Computed values

[r2SCAN meta-GGA] SrPdAl3, (100)-cut slab, film thickness ~13 Å: calculated band gap = 0.00 eV
[MS1] LaAl3O6 in C2/c, (001) surface, 8.2 Å film: electron affinity χ = 2.27 eV
[DFT (PBEsol)] TiO2-II in Pbcn: atomic volume = 10.2 Å³ per atom [lab value: TiO2 (P42/mnm): volume = 10.41 Å³/atom (diffraction)]
[DFT (PBEsol)] Ag8Cu(0001) surface in P-31m, #162, film thickness 20.8 Å: electronic density of states near the Fermi level (within about 0.2 eV) = 0.285 states/eV per atom
[PET-OMAD-S (machine-learned potential)] BaPtGe3 in I4mm, #107: ΔEf = -0.69 eV per atom
[DFT (PBEsol)] Sc4TiN5 in I4/mmm, (110) surface, 6.6 Å film: E_surf = 1.35 J m-2
[r2SCAN meta-GGA] InGa5As6 in P-4m2, #115, Zn(Ga) center (site 3 of 3), on 1 of 20 sublattice sites: unit-cell edge length a = 4.046 Å, cell length c = 17.31 Å, ⟨dNN⟩ (dopant site, 4-fold coordination) = 2.441 Å, volumetric strain based on volume per atom = -0.172 %
[DFT-LDA] CaZnSi2N4 in I-4, #82, neutral V(Ca) center, 40-site supercell: calculated maximum gap around the Fermi energy = 2.600 eV, calculated HOMO-LUMO energy gap ΔEHL = 0.000 eV
[HSE06 hybrid DFT] ZrAuCu(11-20) surface in P-6m2, #187, film thickness 11.2 Å: workfunction = 4.21 eV
[r2SCAN meta-GGA] ScNi2Zn10 in P-1, #2, Co(Ni) center, on 1 of 4 sublattice sites: unit-cell edge length a = 4.976 Å, lattice parameter b = 6.529 Å, cell length c = 6.563 Å, ⟨dNN⟩ (dopant site, 10-fold coordination) = 2.474 Å, volumetric strain based on volume per atom = 0.021 %
[PBEsol+D3(BJ)] RbBr2Cl in P-1, #2, Se(Br) center (4-fold site), on 1 of 12 sublattice sites: calculated maximum gap around the Fermi energy = 0.799 eV, calculated HOMO-LUMO energy gap ΔEHL = 0.469 eV
[r2SCAN meta-GGA] MgSc3Ru2Ir2Zn4 in Cm, #8: electronic density of states near the Fermi level (within about 0.4 eV) = 0.442 states/eV per atom, formation energy referenced to the Amm2 phases of Mg2RuIrZn2 and Sc2RuIrZn2 = -23.51 meV atom⁻¹
[DFT (PBEsol)] Fe5Pt4Pd(110) surface in P4/mmm, #123, film thickness 5.7 Å: workfunction = 5.04 eV
[r2SCAN meta-GGA] Ba2Mg2Ag2AlGa in Pm, #6: ρ = 4.557 g/cc, mean nearest-neighbour (NN) spacing = 2.900 Å, average bond length from Ga to its 6 closest atoms = 2.858 Å, average bond length from Al to its 6 closest atoms = 2.830 Å
[HSE12s] Ti4V2PdAu in Pm: electronic density of states near the Fermi level (within about 0.4 eV) = 0.606 states/eV per atom
[HSE06 hybrid DFT] grossite CaAl4O7, C(O) center (site 1 of 4), on 1 of 28 sublattice sites: ΔE_sub = 8.86 eV